Simulation summary

In the lab, SrCd2As2 (P-3m1) shows a = 4.46, c = 7.42 Å. SrCd₂As₂ (P3̄m1, trigonal) was studied in HSE06, where its a-axis length equals 4.482 Å, its c-axis length equals 7.449 Å, its ρ_calc equals 5.924 g/cm^3, its mean nearest-neighbour distance equals 2.822 Å and its avg. distance from Sr to its 6 NNs equals 3.194 Å.
The (100) surface of Ba2HgPSb (P21/m) (7.6 Å film) was studied in LDA (remark: doubtful: it includes the strain energy of another functional's geometry), where its specific surface energy equals 0.38 J/m^2.
Within HSE12s, the (110) surface of SrAg2Al2 (P4/nmm) (8.8 Å film) (remark: doubtful: it includes the strain energy of another functional's geometry) is found to have a specific surface energy of 0.87 J/m^2.
Hf₂TaGe₆ (C222, orthorhombic) was studied in r2SCAN, where its a-axis length equals 5.043 Å, its unit cell dimension b equals 8.789 Å and its c-axis length equals 6.902 Å.
A neutral O interstitial (Oᵢ) in LaCr₂Si₂C (P4/mmm, tetragonal) (24-atom supercell) was studied in r2SCAN (remark: doubtful: the cells may be in different spin or electronic states, so their differences needn't come from the stated change), where its density of states N(E) averaged over approximately EF ± 0.4 eV equals 0.449 states/eV per atom.
Within SevenNet-0 (machine-learned potential), HfZr2Fe (Cmc21) is found to have a transverse sound velocity vt of the polycrystalline aggregate of 1.268 km s⁻¹ and a θD^el of 158.2 K.
Within PET-OMat-S (machine-learned potential), Mg₂Y₃Au₃Zn (010) (Amm2, orthorhombic) (13.0 Å thick film) is found to have a specific surface energy of 1.09 J/m^2.
Within r2SCAN+SOC, IrRhZnGa (F4̄3m, cubic) is found to have a density of states N(E) averaged over approximately EF ± 0.2 eV of 0.244 states/eV per atom and a mean Fermi velocity ⟨vF⟩ of 8.904 10⁵ m/s.
Within HSE06, a Tl-for-In substitution (TlIn) (site 2 of 2) in KYIn₂Cl₆ (R3, rhombohedral) (site fraction 1/6) is found to have a substitutional energy of -0.51 eV.
Ag₅Al (P3̄m1, trigonal) was studied in PBEsol, where its V/N equals 16.5 Å^3/atom.
YHfNi₂Al₄ (010) (Amm2, orthorhombic) (4.1 Å thick film) was studied in r2SCAN, where its mean nearest-neighbour distance equals 2.493 Å, its height difference between the highest and lowest nuclei in the film equals 2.357 Å and its shortest nearest-neighbor distance equals 2.379 Å.
Within rMS-RPBEl, a neutral P vacancy (VP) in In₃PAs₂ (P6₃mc, hexagonal) (36-atom supercell) (remark: doubtful) is found to have a total magnetization of the cell of 0.334 μ_B and a max. atomic spin moment ms of 0.035 μ_B.